litidionite (KNaCuSi4O10): calculated and measured properties

Density: calculated: DFT (r2SCAN) 2.9 g/cm³; r²SCAN+U 2.91 g/cm³ | lab: 2.75 g/cm³ (litidionite, measured specific gravity)
Volume: calculated: r²SCAN+U 13.37 Å³/atom; DFT (r2SCAN) 13.41 Å³/atom | lab: 13.42 Å³/atom (diffraction); 13.44 Å³/atom (diffraction)